First-principles data

With r2SCAN+U, we obtain for MoNaF₆ in C2/m, #12 a volume per atom of 16.6 Å³ per atom. Experiment gives MoNaF6 (Fm-3m) a volume of 17.19 Å³/atom (diffraction). With PBE, we obtain for PdV₇ in Im-3m, #229 a volume per atom of 13.6 Å³ per atom. Calculations on Co₄TiMg₃Ge₄ in Pm, #6 with r²SCAN yield a volume per atom of 14.5 Å³ per atom. With PBE, we obtain for ThRhSb in F-43m a volume per atom of 25.3 Å³ per atom. Calculations on Ga₃Gd in Pm-3m, #221 with r²SCAN yield a volume per atom of 19.4 Å³ per atom. Calculations on MoScO₃ in R-3, #148 with r²SCAN yield a volume per atom of 11.7 Å³ per atom. With r2SCAN+U+rVV10, we obtain for Mn₂O₄H in P2₁, #4 a volume per atom of 8.7 Å³ per atom. With r2SCAN+U, we obtain for VTl₃F₆ in R-3m, #166 a volume per atom of 19.3 Å³ per atom. Calculations on W₂LuNaO₈ in I-4, #82 with r²SCAN yield a volume per atom of 12.3 Å³ per atom. Calculations on VTiPb₂O₆ in Pmm2, #25 with r2SCAN+U yield a volume per atom of 13.5 Å³ per atom. With r²SCAN, we obtain for CuAgSe in P2₁2₁2₁, #19 a volume per atom of 17.8 Å³ per atom. Experimentally, CuAgSe (Pmmn) has a volume of 17.57 Å³/atom (diffraction). With r2SCAN+D4, we obtain for NbI₂Br₃ in C2/m, #12 a volume per atom of 35.2 Å³ per atom.